compound & space group & case & expt. & theory & computed bandgap energy [eV] \\
\hline
monoclinic AlGa₂P₃ & Cm & Cm-ordered, unlike-pair fraction 44% & - & PBE & 1.66 \\
rhombohedral MgO₆Sn₂Zn & R3 & - & - & PBE & 2.06 \\
monoclinic C₂N₄Ti₃Zr₃ & Cm & +3% axial strain in the [010] direction & - & r2SCAN+rVV10 & 0.00 \\
trigonal C₆Si₅Ta & P3m1 & +3% (0001) biaxial strain & - & AM05 & 0.00 \\
tetragonal HfO₈PbSi₂ & I4̄m2 & - & - & TASK & 2.36 \\
orthorhombic dizinc stannate (Zn₂SnO₄) & Pbam & - & - & HSE06@PBE & 3.01 \\
36R-ZnS & R3m & - & ZnS (phase not stated): band gap = 3.66 eV (300 K, direct) & mBJ & 3.75 \\
MnGe & P213 & - & band gap = 0 eV (a metal, no gap) & PBE & 0.00 \\